Relaxed structures from a DFT study of Nb on Ca's site in CaF2 (Fm-3m)

They can include metastable forms and reference structures, such as a clean host or a free molecule. Learned potentials proposed many of the starting structures, and made any amorphous part.

A periodic cell (Ca38F78Nb, charge -1), relaxed in r2SCAN:
117
Lattice="-8.1575 5.4383 8.1575 -8.1575 -8.1575 5.4383 8.1575 5.4383 8.1575" pbc="T T T"
F -1.416 -1.415 1.418
Ca -2.696 -0.004 2.693
F -4.086 -4.09 4.079
F -4.079 -1.362 4.077
F -1.362 -1.366 4.099
F -4.076 1.355 4.072
F -1.363 1.356 4.101
F 1.361 1.354 4.095
Ca -5.473 -5.476 5.438
Ca -2.726 -2.725 5.43
Ca -5.438 0.002 5.434
Ca -0.003 -0.008 5.432
Ca -2.726 2.713 5.437
Ca 2.721 2.714 5.437
F -6.754 4.036 6.747
F -6.768 -6.774 6.836
F -6.797 -4.073 6.8
F -4.086 -4.085 6.797
F -6.799 -1.366 6.797
F -4.082 -1.364 6.795
F -1.365 -1.362 6.8
F -6.798 1.338 6.791
F -4.086 1.358 6.798
F -1.363 1.356 6.805
F 1.359 1.355 6.804
F -4.063 4.074 6.793
F -1.356 4.072 6.798
F 1.352 4.071 6.796
F 4.053 4.074 6.795
Ca -8.16 -5.476 8.129
Ca -5.438 -2.728 8.158
Ca -8.16 0.004 8.154
Ca -2.728 0 8.162
Ca -5.473 2.745 8.154
Ca -0.002 2.709 8.165
Ca -2.73 5.433 8.155
Ca 2.725 5.436 8.158
F -9.518 -4.091 9.512
F -6.8 -4.092 9.514
F -4.076 -4.08 9.521
F -9.521 -1.372 9.516
F -6.799 -1.372 9.514
F -4.08 -1.363 9.518
F -1.365 -1.359 9.498
F -9.521 1.333 9.515
F -6.798 1.337 9.518
F -4.085 1.362 9.513
F -1.361 1.352 9.523
F 1.36 1.352 9.52
F -4.062 4.074 9.519
F -1.356 4.076 9.518
F 1.35 4.076 9.519
F 4.055 4.075 9.517
F -6.752 4.033 9.564
Ca -8.16 2.743 10.845
Ca -5.468 5.433 10.848
Ca -8.16 -2.731 10.869
Ca -2.697 -2.719 10.903
Ca -10.881 -0.001 10.873
Ca -5.439 0 10.874
Ca -0.001 -0.034 10.905
Ca -2.724 2.711 10.877
Ca 2.721 2.715 10.876
Ca -0.002 5.444 10.882
F -12.225 -1.363 12.233
F -9.515 -1.365 12.23
F -6.807 -1.364 12.233
F -4.101 -1.36 12.233
F -1.4 -1.322 12.193
F -9.521 1.36 12.229
F -6.799 1.36 12.228
F -4.078 1.351 12.24
F -1.362 1.373 12.235
F 1.36 1.37 12.236
F -4.082 4.075 12.233
F -1.364 4.082 12.236
F 1.358 4.08 12.234
F -4.085 6.792 12.231
F -1.363 6.802 12.237
F 1.357 6.8 12.238
F -6.796 4.072 12.255
Ca -8.161 0.004 13.585
Ca -2.691 -0.038 13.596
Ca -5.436 2.712 13.59
Ca -0.003 2.707 13.597
Ca -2.723 5.44 13.593
Ca 0 8.183 13.622
F -9.522 1.357 14.944
F -6.799 1.357 14.945
F -1.364 6.775 14.95
F -1.413 9.466 14.891
F -12.223 -1.362 14.954
F -9.517 -1.36 14.953
F -6.807 -1.359 14.952
F -4.1 -1.359 14.959
F -1.4 -1.327 14.998
F -4.077 1.353 14.953
F -1.364 1.368 14.959
F -6.797 4.075 14.955
F -4.08 4.074 14.955
F -1.363 4.073 14.953
F -4.077 6.796 14.953
Ca -10.882 0 16.315
Ca -5.44 -0.002 16.316
Ca -8.162 2.718 16.319
Ca -2.723 2.709 16.316
Ca -5.434 5.439 16.318
Ca -2.689 8.186 16.313
Nb -0.016 10.852 16.314
F -6.799 1.356 17.648
F -9.523 1.358 17.65
F -4.086 1.359 17.678
F -6.798 4.08 17.657
F -4.082 4.074 17.673
F -4.077 6.801 17.672
Ca -5.468 2.715 19.057
F -6.766 4.105 20.356

A periodic cell (Ca19F40Nb, charge +3), relaxed in HSE06 with forces of up to 0.18 eV/Å left:
60
Lattice="-2.7192 5.4383 8.1575 8.1575 5.4383 2.7192 -8.1575 5.4383 -2.7192" pbc="T T T"
F -4.226 4.036 -1.32
F -4.276 6.796 -1.298
Ca -2.766 2.81 0.005
Ca -0.011 5.441 -0.002
Ca -2.798 8.048 0.053
Ca -5.345 5.414 0.166
F 0.851 1.588 0.929
F -0.936 9.29 0.883
F -6.8 6.807 1.219
F 1.421 6.932 1.341
F 1.233 10.167 1.331
F -1.353 3.945 1.427
F -4.044 4.097 1.448
F 1.433 4.17 1.354
F -1.367 6.707 1.443
F -3.95 9.51 1.363
F -4.063 6.784 1.48
Ca 2.839 5.465 2.684
Ca -5.449 8.159 2.716
Ca 0.048 2.837 2.792
Ca -2.695 5.413 2.847
Ca -0.005 8.062 2.753
Ca -2.9 10.902 2.818
F 6.794 6.153 3.938
F -1.434 9.521 3.891
F -1.412 12.28 3.934
F 1.437 6.781 4.033
F 1.347 9.471 3.99
F 1.474 4.097 4.053
F 4.149 6.846 4.076
F -6.945 9.51 4.071
F -4.214 9.535 4.101
F -4.178 12.22 4.123
F -4.097 6.807 4.211
F -1.329 6.841 4.217
F -1.306 4.083 4.262
Ca 0.157 5.461 5.337
Ca -0.044 10.854 5.306
Ca 2.709 8.158 5.437
Ca -2.788 8.272 5.363
Ca -2.736 13.504 5.402
Ca -5.58 10.903 5.47
F -1.387 9.384 6.725
F 1.304 9.536 6.706
F -1.374 12.146 6.71
F 1.326 12.22 6.672
F 1.264 6.846 6.797
F -4.173 9.605 6.8
F -4.161 12.367 6.812
F -1.388 6.163 6.923
F 4.07 9.472 6.88
F -3.617 7.009 7.204
F -1.79 14.735 7.269
Ca 2.608 10.852 7.99
Ca 0.025 8.251 8.149
Ca 0.061 13.483 8.097
F 1.484 9.475 9.474
F 4.186 10.141 9.538
F 1.532 12.234 9.451
Nb 5.425 10.872 10.869

A periodic cell (Ca19F40Nb, charge +2, net moment 1 μB), relaxed in HSE06:
60
Lattice="-2.7192 5.4383 8.1575 8.1575 5.4383 2.7192 -8.1575 5.4383 -2.7192" pbc="T T T"
F -6.72 6.408 -1.592
F -4.204 4.075 -1.327
F -4.107 6.829 -1.321
Ca -2.74 2.749 0.02
Ca -2.726 8.126 0.006
Ca -5.377 5.448 0.075
F -1.473 9.939 1.077
F -0.982 1.467 1.159
F 0.948 9.432 1.182
F -6.801 6.826 1.26
F 1.403 3.97 1.35
F -4.052 4.073 1.413
F -1.355 4.145 1.422
F 1.394 6.737 1.359
F -4.057 6.774 1.418
F -1.352 6.912 1.407
F -4.07 9.472 1.364
Ca 2.795 5.415 2.698
Ca -5.441 8.15 2.718
Ca -2.806 10.859 2.744
Ca 0 2.801 2.772
Ca -2.715 5.454 2.796
Ca 0.046 8.06 2.789
F -1.373 9.487 3.946
F 1.378 9.509 4.003
F -1.405 12.224 3.965
F 1.386 4.103 4.067
F 1.442 6.778 4.081
F 4.188 6.794 4.07
F -6.811 9.472 4.074
F -4.111 9.539 4.091
F -4.16 12.217 4.076
F -1.349 4.052 4.205
F -4.078 6.825 4.17
F -1.316 6.785 4.184
F -9.421 9.912 4.338
Ca 0.081 5.425 5.416
Ca -2.723 8.234 5.384
Ca 2.719 8.164 5.436
Ca -0.007 10.888 5.355
Ca -2.764 13.503 5.368
Ca -5.516 10.855 5.459
F 1.333 9.511 6.739
F -1.366 9.578 6.732
F 1.335 12.209 6.736
F -1.368 12.343 6.746
F 1.256 6.793 6.804
F -4.123 9.415 6.803
F -4.112 12.182 6.796
F 4.061 9.508 6.864
F -4.141 6.434 7.008
F -1.714 6.889 6.976
F -3.695 14.888 6.954
Nb -2.718 5.45 8.149
Ca 0.022 8.184 8.132
Ca 2.662 10.883 8.079
Ca 0.004 13.562 8.148
Ca -2.721 10.878 8.155
F 1.479 9.515 9.48
F 1.39 12.265 9.476

A periodic cell (Ca19F40Nb, charge +1, net moment 2 μB), relaxed in HSE06:
60
Lattice="-2.7192 5.4383 8.1575 8.1575 5.4383 2.7192 -8.1575 5.4383 -2.7192" pbc="T T T"
F -6.886 6.713 -1.45
F -4.12 4.072 -1.345
F -4.119 6.806 -1.345
Nb 0.001 0.002 0.001
Ca -2.727 2.734 0.009
Ca -5.43 5.439 0.016
Ca 0.001 5.439 0.001
Ca -2.727 8.145 0.01
F -6.794 6.805 1.32
F -1.268 9.603 1.271
F 1.272 9.603 1.269
F -4.072 4.085 1.379
F -1.355 4.061 1.381
F 1.381 4.061 1.356
F -4.072 6.793 1.379
F -1.355 6.818 1.381
F 1.381 6.818 1.356
F -4.038 9.511 1.363
Ca 0.01 2.733 2.729
Ca -2.717 5.439 2.75
Ca 2.75 5.439 2.718
Ca 0.01 8.145 2.728
Ca -5.438 8.158 2.72
Ca -2.733 10.877 2.727
F 6.889 6.713 3.991
F -1.372 9.51 4.038
F 1.363 9.511 4.04
F -1.373 12.244 4.037
F -1.345 4.072 4.121
F 1.379 4.085 4.073
F -4.08 6.805 4.119
F -1.345 6.806 4.121
F 1.38 6.793 4.074
F 4.12 6.805 4.082
F -6.837 9.511 4.077
F -4.097 9.523 4.085
F -4.097 12.232 4.085
F -9.607 9.603 4.168
Ca 0.016 5.439 5.432
Ca -2.727 8.172 5.431
Ca 2.72 8.158 5.439
Ca -5.467 10.877 5.441
Ca -0.001 10.878 5.409
Ca -2.726 13.583 5.43
F 1.321 6.806 6.796
F -4.098 9.499 6.803
F -1.362 9.499 6.778
F 1.355 9.523 6.78
F 4.077 9.511 6.839
F 1.354 12.232 6.779
F -4.099 12.256 6.802
F -1.363 12.256 6.778
F -3.989 6.713 6.889
F -1.449 6.713 6.887
Ca 2.713 10.878 8.143
Ca 0.01 13.583 8.149
Ca 0.009 8.172 8.15
F 1.403 9.511 9.504
F 1.402 12.244 9.504
F 4.169 9.603 9.608

A periodic cell (Ca19F40Nb, net moment 1 μB), relaxed in HSE06:
60
Lattice="-2.7192 5.4383 8.1575 8.1575 5.4383 2.7192 -8.1575 5.4383 -2.7192" pbc="T T T"
F -4.078 4.076 -1.358
F -6.802 6.769 -1.384
F -4.079 6.802 -1.358
Nb 0.001 0.001 0.001
Ca -2.71 2.712 0.003
Ca -5.439 5.439 -0.005
Ca 0.001 5.439 0.001
Ca -2.71 8.166 0.003
F -1.35 9.548 1.34
F 1.355 9.547 1.336
F -4.075 4.08 1.364
F -1.358 4.074 1.365
F 1.362 4.073 1.359
F -6.794 6.801 1.351
F -4.075 6.798 1.364
F -1.358 6.805 1.365
F 1.362 6.805 1.359
F -4.072 9.516 1.364
Ca 0.002 2.704 2.706
Ca -2.719 5.439 2.728
Ca 2.723 5.439 2.723
Ca -5.437 8.16 2.72
Ca 0.002 8.174 2.706
Ca -2.712 10.877 2.722
F -1.357 4.074 4.083
F 1.359 4.078 4.074
F -4.081 6.801 4.089
F -1.357 6.804 4.083
F 1.359 6.801 4.074
F 4.085 6.8 4.083
F 6.807 6.769 4.059
F -9.524 9.548 4.1
F -6.802 9.516 4.076
F -4.076 9.516 4.085
F -1.36 9.513 4.076
F 1.363 9.516 4.07
F -4.076 12.239 4.084
F -1.36 12.242 4.076
Ca -0.005 5.439 5.437
Ca 2.72 8.157 5.439
Ca -5.44 10.878 5.436
Ca 0.001 10.877 5.431
Ca -2.719 8.143 5.453
Ca -2.719 13.613 5.453
F -4.073 6.769 6.823
F -1.367 6.769 6.819
F 1.355 6.8 6.795
F -4.079 9.512 6.8
F -1.359 9.512 6.794
F 1.358 9.518 6.795
F 4.077 9.516 6.808
F -4.079 12.243 6.8
F -1.359 12.243 6.794
F 1.358 12.237 6.795
Ca -0.007 8.151 8.156
Ca 2.722 10.877 8.164
Ca -0.007 13.604 8.156
F 1.361 9.515 9.517
F 4.085 9.547 9.542
F 1.361 12.24 9.517

A periodic cell (Ca19F40Nb, charge -1), relaxed in HSE06:
60
Lattice="-2.7192 5.4383 8.1575 8.1575 5.4383 2.7192 -8.1575 5.4383 -2.7192" pbc="T T T"
F -6.748 6.841 -1.329
Ca -2.703 2.698 -0.014
Ca -5.453 5.438 -0.043
Ca -2.703 8.178 -0.014
F -4.083 4.075 1.335
F -1.367 4.089 1.337
F -4.083 6.801 1.335
F -1.368 6.787 1.337
F 1.343 4.089 1.353
F 4.042 4.08 1.357
F -6.796 6.794 1.365
F 1.344 6.787 1.353
F 4.042 6.796 1.357
F -4.102 9.519 1.353
F -1.411 9.474 1.39
F 1.41 9.473 1.391
Ca -0.006 2.691 2.682
Ca -2.723 5.438 2.695
Ca 2.7 5.438 2.713
Ca -5.438 8.158 2.709
Ca -0.006 8.184 2.682
Ca -2.691 10.876 2.695
F -1.365 4.078 4.036
F -4.081 6.794 4.042
F -1.365 6.798 4.036
F -9.438 9.452 4.012
F 1.347 4.073 4.07
F 1.347 6.803 4.069
F 4.056 6.795 4.072
F 6.746 6.841 4.109
F -6.763 9.52 4.066
F -4.059 9.511 4.066
F -1.35 9.516 4.09
F 1.362 9.52 4.084
F -4.059 12.242 4.066
F -1.351 12.236 4.09
Ca -0.028 5.438 5.44
Ca 2.72 8.156 5.428
Ca -5.415 10.877 5.421
Ca 0.001 10.876 5.441
Ca -2.713 8.124 5.452
Ca -2.713 13.629 5.452
F -4.153 6.864 6.73
F -1.281 6.862 6.732
F 1.394 6.795 6.785
F -6.77 9.516 6.781
F -4.065 9.532 6.783
F -1.355 9.532 6.797
F 1.363 9.513 6.797
F 4.076 9.52 6.761
F -6.77 12.236 6.781
F -4.065 12.22 6.783
F -1.355 12.22 6.797
F 1.363 12.239 6.797
Nb -2.718 5.438 8.118
Ca -2.721 10.876 8.142
Ca -0.016 8.137 8.152
Ca 2.738 10.877 8.176
Ca -0.016 13.615 8.152
F 4.004 9.45 9.449

A periodic cell (Ca19F40Nb, charge +3), relaxed in DD-RSH-CAM:
60
Lattice="-2.7192 5.4383 8.1575 8.1575 5.4383 2.7192 -8.1575 5.4383 -2.7192" pbc="T T T"
F -4.222 4.038 -1.322
F -4.267 6.795 -1.295
Ca -2.77 2.814 0.001
Ca -0.011 5.438 -0.003
Ca -2.802 8.043 0.058
Ca -5.346 5.412 0.164
F 0.834 1.583 0.908
F -0.914 9.297 0.862
F -6.798 6.807 1.219
F 1.418 6.933 1.344
F 1.226 10.194 1.319
F -1.357 3.944 1.427
F -4.049 4.095 1.444
F 1.433 4.168 1.356
F -1.368 6.709 1.442
F -3.951 9.509 1.366
F -4.067 6.781 1.477
Nb 8.145 5.438 2.714
Ca 2.836 5.465 2.689
Ca -5.449 8.158 2.716
Ca 0.051 2.838 2.791
Ca -2.702 5.411 2.844
Ca -0.01 8.059 2.76
Ca -2.898 10.906 2.817
F 6.806 6.125 3.933
F -1.438 9.522 3.899
F -1.409 12.277 3.939
F 1.433 6.782 4.037
F 1.347 9.472 3.99
F 1.47 4.098 4.056
F 4.15 6.845 4.075
F -6.945 9.509 4.068
F -4.21 9.536 4.098
F -4.175 12.221 4.118
F -4.099 6.807 4.212
F -1.332 6.838 4.212
F -1.303 4.084 4.254
Ca 0.156 5.465 5.337
Ca -0.039 10.851 5.308
Ca 2.708 8.157 5.437
Ca -2.791 8.275 5.363
Ca -2.731 13.499 5.394
Ca -5.576 10.904 5.464
F -1.383 9.383 6.726
F 1.308 9.534 6.709
F -1.373 12.148 6.711
F 1.328 12.218 6.675
F 1.264 6.845 6.798
F -4.173 9.604 6.798
F -4.159 12.37 6.809
F -1.398 6.132 6.929
F 4.07 9.472 6.881
F -3.594 7.008 7.229
F -1.816 14.74 7.29
Ca 2.608 10.85 7.99
Ca 0.062 13.48 8.093
Ca 0.03 8.255 8.153
F 1.525 12.232 9.448
F 1.481 9.477 9.476
F 4.193 10.175 9.549

A periodic cell (Ca19F40Nb, charge +2, net moment 1 μB), relaxed in DD-RSH-CAM with forces of up to 0.16 eV/Å left:
60
Lattice="-2.7192 5.4383 8.1575 8.1575 5.4383 2.7192 -8.1575 5.4383 -2.7192" pbc="T T T"
F -6.717 6.371 -1.602
F -4.206 4.078 -1.327
F -4.102 6.831 -1.32
Ca -2.743 2.747 0.017
Ca -2.727 8.128 0.009
Ca -5.365 5.457 0.079
F -0.943 1.471 1.133
F -1.475 9.97 1.07
F 0.91 9.425 1.156
F -6.804 6.825 1.259
F 1.406 3.965 1.351
F -4.052 4.072 1.412
F -1.354 4.145 1.421
F 1.394 6.737 1.356
F -4.057 6.779 1.421
F -1.352 6.918 1.41
F -4.072 9.474 1.362
Ca 2.793 5.417 2.7
Ca -5.44 8.154 2.718
Ca -2.816 10.851 2.749
Ca -0.005 2.807 2.774
Ca -2.718 5.452 2.792
Ca 0.052 8.054 2.792
F -1.369 9.487 3.947
F 1.381 9.511 3.996
F -1.409 12.22 3.961
F 1.384 4.1 4.066
F 1.444 6.779 4.082
F 4.196 6.794 4.071
F -6.809 9.474 4.074
F -4.108 9.536 4.091
F -4.162 12.218 4.074
F -1.352 4.05 4.203
F -4.075 6.824 4.172
F -1.313 6.781 4.188
F -9.418 9.945 4.347
Ca 0.089 5.417 5.411
Ca -2.718 8.239 5.381
Ca 2.72 8.166 5.436
Ca -0.003 10.887 5.36
Ca -2.77 13.497 5.364
Ca -5.514 10.857 5.456
F 1.333 9.509 6.74
F -1.367 9.579 6.732
F 1.335 12.215 6.732
F -1.368 12.349 6.742
F 1.246 6.794 6.802
F -4.126 9.409 6.802
F -4.112 12.181 6.798
F 4.057 9.51 6.872
F -4.146 6.394 7.02
F -1.755 6.896 7.002
F -3.655 14.879 6.983
Nb -2.716 5.449 8.149
Ca 0.024 8.182 8.134
Ca 2.649 10.893 8.074
Ca 0.005 13.564 8.144
Ca -2.72 10.878 8.155
F 1.482 9.517 9.48
F 1.385 12.267 9.474

A periodic cell (Ca19F40Nb, charge +1, net moment 2 μB), relaxed in DD-RSH-CAM:
60
Lattice="-2.7192 5.4383 8.1575 8.1575 5.4383 2.7192 -8.1575 5.4383 -2.7192" pbc="T T T"
F -6.893 6.706 -1.457
F -4.12 4.072 -1.344
F -4.119 6.806 -1.345
Nb 0.002 0.002 0.002
Ca -2.725 2.731 0.009
Ca -5.432 5.439 0.014
Ca 0.001 5.439 0.001
Ca -2.726 8.148 0.01
F -6.793 6.805 1.319
F -1.261 9.611 1.264
F 1.264 9.61 1.262
F -4.072 4.084 1.378
F -1.355 4.059 1.382
F 1.382 4.06 1.357
F -4.072 6.794 1.378
F -1.355 6.819 1.382
F 1.382 6.819 1.357
F -4.037 9.511 1.364
Ca 0.01 2.73 2.727
Ca 2.751 5.439 2.72
Ca 0.01 8.148 2.727
Ca -5.438 8.158 2.72
Ca -2.731 10.877 2.726
Ca -2.718 5.439 2.75
F 6.896 6.706 3.983
F -1.373 9.51 4.038
F 1.364 9.511 4.038
F -1.373 12.245 4.038
F -1.345 4.072 4.121
F 1.378 4.085 4.074
F -4.081 6.805 4.12
F -1.344 6.806 4.121
F 1.378 6.794 4.074
F 4.121 6.805 4.083
F -6.838 9.512 4.076
F -4.096 9.523 4.085
F -4.096 12.232 4.085
F -9.614 9.611 4.176
Ca 0.014 5.439 5.433
Ca -2.727 8.169 5.432
Ca 2.72 8.158 5.438
Ca -5.468 10.877 5.439
Ca 0.001 10.878 5.408
Ca -2.726 13.586 5.431
F 1.32 6.805 6.795
F -4.099 9.498 6.802
F -1.362 9.498 6.777
F 1.355 9.522 6.781
F 4.076 9.511 6.84
F 1.355 12.232 6.781
F -4.099 12.257 6.802
F -1.362 12.257 6.778
F -3.981 6.705 6.897
F -1.456 6.706 6.894
Ca 2.714 10.879 8.145
Ca 0.009 13.586 8.149
Ca 0.008 8.169 8.15
F 1.402 9.51 9.503
F 1.402 12.245 9.504
F 4.176 9.611 9.616

A periodic cell (Ca19F40Nb, net moment 1 μB), relaxed in DD-RSH-CAM:
60
Lattice="-2.7192 5.4383 8.1575 8.1575 5.4383 2.7192 -8.1575 5.4383 -2.7192" pbc="T T T"
F -4.078 4.076 -1.358
F -6.81 6.768 -1.377
F -4.079 6.802 -1.357
Nb 0.001 0.001 0.001
Ca -2.707 2.708 0.003
Ca -5.439 5.439 -0.007
Ca 0.001 5.439 0.001
Ca -2.707 8.171 0.002
F -1.346 9.549 1.349
F 1.348 9.549 1.342
F -4.075 4.079 1.362
F -1.357 4.073 1.364
F 1.362 4.073 1.359
F -6.794 6.8 1.353
F -4.075 6.799 1.362
F -1.357 6.805 1.364
F 1.362 6.805 1.359
F -4.072 9.516 1.363
Ca 0.001 2.708 2.709
Ca -2.719 5.439 2.725
Ca 2.724 5.439 2.722
Ca -5.437 8.16 2.72
Ca 0.002 8.17 2.71
Ca -2.713 10.878 2.72
F -1.358 4.076 4.082
F 1.36 4.079 4.075
F -4.08 6.8 4.087
F -1.358 6.802 4.082
F 1.36 6.8 4.075
F 4.085 6.8 4.082
F 6.811 6.768 4.068
F -9.528 9.549 4.09
F -6.802 9.516 4.077
F -4.077 9.517 4.084
F -1.359 9.515 4.077
F 1.363 9.517 4.072
F -4.077 12.238 4.084
F -1.359 12.24 4.077
Ca -0.004 5.439 5.439
Ca -2.718 8.146 5.449
Ca 2.72 8.156 5.439
Ca -5.441 10.878 5.436
Ca 0.002 10.877 5.434
Ca -2.719 13.609 5.449
F -4.065 6.768 6.817
F -1.371 6.767 6.81
F 1.355 6.8 6.796
F -4.079 9.511 6.8
F -1.36 9.511 6.795
F 1.358 9.517 6.797
F 4.077 9.517 6.806
F -4.079 12.243 6.8
F -1.36 12.243 6.795
F 1.358 12.238 6.797
Ca -0.01 8.146 8.156
Ca 2.722 10.877 8.166
Ca -0.01 13.609 8.157
F 1.361 9.514 9.516
F 4.093 9.549 9.536
F 1.361 12.241 9.516

A periodic cell (Ca19F40Nb, charge -1), relaxed in DD-RSH-CAM:
60
Lattice="-2.7192 5.4383 8.1575 8.1575 5.4383 2.7192 -8.1575 5.4383 -2.7192" pbc="T T T"
F -6.737 6.85 -1.313
Ca -2.702 2.695 -0.016
Ca -5.451 5.438 -0.035
Ca -2.702 8.181 -0.016
F -4.08 4.076 1.335
F -1.366 4.092 1.334
F -4.08 6.801 1.335
F -1.366 6.784 1.334
F 1.345 4.092 1.353
F 4.047 4.08 1.353
F -6.795 6.796 1.373
F 1.345 6.784 1.353
F 4.047 6.796 1.352
F -4.106 9.52 1.351
F -1.421 9.464 1.405
F 1.42 9.465 1.407
Ca -0.005 2.692 2.686
Ca -2.722 5.438 2.697
Ca 2.707 5.438 2.709
Ca -5.439 8.158 2.705
Ca -0.004 8.184 2.686
Ca -2.696 10.876 2.693
F -1.364 4.078 4.034
F -4.083 6.796 4.037
F -1.364 6.798 4.034
F -9.449 9.459 4.005
F 1.345 4.076 4.066
F 1.345 6.8 4.067
F 4.051 6.795 4.07
F 6.737 6.85 4.124
F -6.767 9.52 4.063
F -4.062 9.513 4.066
F -1.353 9.517 4.095
F 1.363 9.519 4.092
F -4.063 12.24 4.066
F -1.353 12.236 4.095
Ca -0.023 5.438 5.438
Ca -2.713 8.129 5.444
Ca 2.718 8.156 5.424
Ca -5.425 10.876 5.422
Ca 0.004 10.876 5.436
Ca -2.713 13.624 5.444
F -4.144 6.855 6.722
F -1.292 6.855 6.724
F 1.391 6.795 6.782
F -6.767 9.517 6.781
F -4.064 9.531 6.779
F -1.354 9.531 6.797
F 1.361 9.513 6.798
F 4.075 9.518 6.756
F -6.767 12.236 6.781
F -4.064 12.222 6.78
F -1.354 12.221 6.797
F 1.361 12.239 6.798
Nb -2.719 5.438 8.14
Ca -2.719 10.876 8.144
Ca -0.017 8.133 8.151
Ca 2.734 10.876 8.165
Ca -0.017 13.62 8.151
F 4.013 9.459 9.441

A periodic cell (Ca19F40Nb, charge +2, atomic moments summing to 0.9 μB), relaxed in r2SCAN:
60
Lattice="-2.7192 5.4383 8.1575 8.1575 5.4383 2.7192 -8.1575 5.4383 -2.7192" pbc="T T T"
F -4.11 4.052 -1.325
F -4.197 6.803 -1.33
Ca -2.728 2.753 0.003
Ca -2.741 8.126 0.02
Ca -5.377 5.431 0.074
F 1.434 9.888 1.132
F 0.971 1.44 1.188
F -1 9.416 1.165
F -6.782 6.807 1.287
F -1.351 3.975 1.403
F -4.057 4.1 1.415
F 1.392 4.131 1.36
F -1.357 6.741 1.417
F -4.054 6.802 1.413
F 1.398 6.897 1.351
F -3.979 9.52 1.351
Ca 2.791 5.46 2.699
Ca -5.437 8.153 2.717
Ca -2.808 10.891 2.745
Ca 0.042 2.816 2.788
Ca -2.713 5.424 2.79
Ca 0.001 8.074 2.773
F 6.688 6.395 3.805
F -1.371 12.261 3.95
F -1.398 9.527 3.966
F 1.356 9.493 3.984
F 1.437 4.099 4.082
F -4.094 6.807 4.142
F 1.389 6.775 4.068
F 4.091 6.842 4.083
F -6.893 9.52 4.084
F -4.155 9.536 4.077
F -4.113 12.216 4.09
F -1.323 4.088 4.183
F -1.351 6.819 4.202
Ca 0.081 5.449 5.415
Ca 2.717 8.164 5.438
Ca -2.759 8.25 5.368
Ca -0.008 10.867 5.362
Ca -2.725 13.518 5.385
Ca -5.511 10.896 5.457
F -1.369 9.421 6.749
F 1.335 9.541 6.737
F -1.365 12.185 6.737
F 1.336 12.241 6.74
F 1.343 6.84 6.794
F -4.109 9.563 6.795
F -4.119 12.328 6.806
F -3.716 6.862 6.946
F 4.079 9.494 6.884
F -1.27 6.423 7.049
F -1.695 14.87 6.969
Ca 0.006 8.196 8.149
Ca 2.661 10.871 8.081
Ca 0.023 13.566 8.132
Nb -2.72 16.305 8.149
Ca -2.72 10.876 8.156
F 1.394 9.492 9.481
F 1.472 12.239 9.483
F 4.02 9.861 9.72
